{"formula": "MgNi₅Al₄", "sg": "#123", "xc": "r²SCAN", "CIELAB lightness L*": 69, "colour parameter a*": 6, "CIE b*": -9, "CIELAB chroma C*": 10}
{"formula": "C18H12N2O4", "sg": "P-1", "xc": "r²SCAN+rVV10", "elastic constant C44 [GPa]": 3.6, "elastic constant C55 [GPa]": 7.9, "elastic constant C66 [GPa]": 3.2, "elastic constant C14 [GPa]": 1.4, "elastic constant C15 [GPa]": 0.0, "elastic constant C16 [GPa]": 0.3}
{"formula": "Sc₈PtAl₂", "sg": "#71", "xc": "r²SCAN", "V/N [Å^3/atom]": 21.6}
{"formula": "Y₂Ir₅SnSi₂", "sg": "#127", "xc": "r²SCAN", "avg. Bader vol. (Y) [Å^3]": 13.2, "avg. Bader vol. (Ir) [Å^3]": 21.2, "avg. Bader vol. (Sn) [Å^3]": 16.8, "avg. Bader vol. (Si) [Å^3]": 9.1}
{"formula": "K3Er2YSe6", "sg": "C2/m", "xc": "HSE06", "remark": "4f levels left out", "calculated VBM–CBM gap [eV]": 2.75}
{"formula": "RbHBrF", "sg": "Cm", "xc": "r²SCAN+rVV10 shifted to the HSE06 gap", "n_∞": 1.58, "high-frequency dielectric constant ε_∞": 2.48, "n(589 nm)": 1.59, "birefringence in the long-wavelength limit": 0.094, "birefringence at a wavelength of 589 nm": 0.099, "Abbe number": 46}
{"formula": "C₅H₁₂ClNO₂", "sg": "#4", "xc": "HSE06", "calculated smallest direct band-gap energy E_g,dir [eV]": 6.65, "calculated electronic band gap E_g with SOC included [eV]": 6.64}
{"formula": "LaB₆", "sg": "#221", "xc": "r²SCAN", "V/N [Å^3/atom]": 10.2, "measured": "volume 10.26 Å³/atom (diffraction)"}